{"compound": "tetragonal HfO3Sr", "system": "under biaxial strain of +2% in the (001) plane", "method": "rMS-RPBEl", "theoretical band-gap energy [eV]": 4.17, "experiment": "unstrained HfO3Sr (cubic perovskite, Pm-3m): band gap = 6.1 eV"}
{"compound": "chalcopyrite BCuS2", "system": "+4.5% strain along the [001] axis, no transverse cell relaxation", "method": "DD-RSH-CAM", "theoretical band-gap energy [eV]": 3.42, "experiment": "BCuS2 (I-42d): optical gap = 3.61 eV (at an unstated temperature, by diffuse reflectance, on a powder)"}